formula, symmetry, experiment, theory, result
orthorhombic K3RuH7, Fmm2, -, r2SCAN shifted to the HSE06 gap, refractive index n (λ → ∞) 1.78; high-frequency dielectric constant 3.15; index of refraction at 589 nm 1.81; Δn(λ → ∞) 0.015; Δn(589 nm) 0.023; Abbe value 30
triclinic Li5Ni3Ti2O10, P-1, -, r2SCAN+U, Curie-Weiss temperature θCW 98 K
C24H14, P21/c, -, r2SCAN+rVV10, me* 3.00 m₀
orthorhombic TbFe(CN)6·4H2O, Cmcm, -, r2SCAN+rVV10, iron electric field gradient (Vzz) 11.0 ×10²¹ V/m²; Fe quadrupolar asymmetry parameter ηQ 0.92
tetragonal Rb2CuCl2F4, I4/mmm, -, r2SCAN shifted to the HSE06 gap, calculated optical absorption onset relative to Eg 0.95 eV; absorption threshold for vertical transitions at α = 10 μm⁻¹ 3.75 eV; α at 589 nm (direct transitions only) 0.00 per μm; limiting efficiency of a 0.5-micrometre-thick solar cell based on the direct absorption spectrum 1.0 %
rhombohedral Hf4C2Te, R-3m, -, DFT (r2SCAN), DOS at EF with SOC 0.49 per eV per atom
monoclinic MgZnBi, C2/m, -, r2SCAN+rVV10, imaginary dielectric function ε2 (interband only) at 0.5 eV 5.8; imaginary dielectric function ε2 (interband only) at 0.75 eV 23; imaginary dielectric function ε2 (interband only) at 1 eV 23; imaginary dielectric function ε2 (interband only) at 1.25 eV 22; imaginary dielectric function ε2 (interband only) at 1.5 eV 27; imaginary dielectric function ε2 (interband only) at 2 eV 26
monoclinic YMg3Pd, P21/m, -, DFT (r2SCAN), formation enthalpy -0.40 eV/atom
Li4PdPtH4, P4/mmm, -, DFT (r2SCAN), DOS at EF with SOC 0.09 per eV per atom
NdMg2, Fd-3m, volume 27.08 Å³/atom (diffraction), DFT (r2SCAN), volume 27.2 Å^3/atom
K2Cu3ZnF12, R-3m, -, DFT (r2SCAN), net spin moment 0.08 μB/atom
rhombohedral Na3Tl3SnCl8, R-3m, -, r2SCAN+rVV10, ΔE_hull 52 meV atom⁻¹; cohesive energy 3.17 eV/atom; mass density 4.25 g cm⁻³; formation enthalpy with spin-orbit coupling -1.506 eV/atom
rhombohedral Y4Te3Se, R-3m, -, r2SCAN+rVV10, imaginary dielectric function ε2 (interband only) at 0.5 eV 36; imaginary dielectric function ε2 (interband only) at 0.75 eV 21; imaginary dielectric function ε2 (interband only) at 1 eV 32; imaginary dielectric function ε2 (interband only) at 1.25 eV 11; imaginary dielectric function ε2 (interband only) at 1.5 eV 6.1; imaginary dielectric function ε2 (interband only) at 2 eV 3.2
orthorhombic CaCo2AsN, Cmcm, -, DFT (r2SCAN), formation enthalpy -0.58 eV/atom
monoclinic Mg3ZnV8O16, C2, -, r2SCAN+U, shear modulus of elasticity 71.0 GPa; elastic modulus (E) 188 GPa; ν 0.33; mass density 4.45 g cm⁻³; hydrostatic bulk modulus 179 GPa; universal anisotropy index A^U 0.32
orthorhombic CrFeP, Pnma, -, DFT (r2SCAN), shear modulus of elasticity 145 GPa; elastic modulus (E) 344 GPa; ν 0.19; mass density 6.71 g cm⁻³; hydrostatic bulk modulus 182 GPa; universal anisotropy index A^U 0.05
trigonal NiCuAs2, P-3m1, -, DFT (r2SCAN), closest Ni–As contact distance 2.41 Å; closest Ni–Cu contact distance 2.50 Å
Cs3AlH6, Fm-3m, -, DFT (r2SCAN), volume 19.5 Å^3/atom
orthorhombic Sr2MnTiO5, Ima2, -, hybrid DFT (HSE06), largest sphere-integrated Mn moment magnitude 3.95 μ_B
orthorhombic La3Pd5Si, Imma, -, DFT (r2SCAN), ⟨q_Bader⟩(La) 1.48 e; ⟨q_Bader⟩(Pd) -0.93 e; ⟨q_Bader⟩(Si) 0.21 e
monoclinic Na3YNp2Se6, C2/m, -, r2SCAN+rVV10, effective mass of electrons along the crystallographic b axis 0.31 m₀; conduction-band effective mass 7° off the bc-plane normal 0.51 m₀; electron mass 7° off the c-axis 0.68 m₀
monoclinic BaBO2(OH), P21/c, -, r2SCAN shifted to the HSE06 gap, refractive index n (λ → ∞) 1.63; high-frequency dielectric constant 2.66; index of refraction at 589 nm 1.65; Δn(λ → ∞) 0.058; Δn(589 nm) 0.060; Abbe value 63
rhombohedral Ce5Y3N8, R-3m, -, DFT (r2SCAN), formation enthalpy -1.78 eV/atom
PtAu5, Cmmm, -, DFT (r2SCAN), ⟨q_Bader⟩(Pt) -0.11 e; ⟨q_Bader⟩(Au) 0.02 e